Calculated properties

crystal, space group, system, theory, mean atomic volume [Å³/atom], experiment
C3Ge4Si5, "P3m1, no. 156", -0.8% biaxial strain in the (0001) plane, GFN1-xTB (tight binding), 17, -
C4HfSiZr2, "P3m1, no. 156", -, SevenNet-l3i5 (machine-learned potential), 15, -
Mo3Co3Cu, R3m, at 16 GPa, PBEsol, 12, -
N2TiZr, "C2/m, no. 12", -0.8% uniaxial strain along [010], PBEsol, 11, -
NiAs-type BeTe, -, at 20 GPa, GFN1-xTB (tight binding), 15, -
F6IrNa2, "P-31m, no. 162", at 5 GPa, HISS, 12, -
β-Cr2N, "P-31m, no. 162", -2.4% uniaxial strain along [0001], r2SCAN, 10, unstrained Cr2N (P-31m): volume 9.97 Å³/atom (diffraction)
La2YScO6, P-6m2, -1% uniaxial strain along [0001], PBEsol, 19, -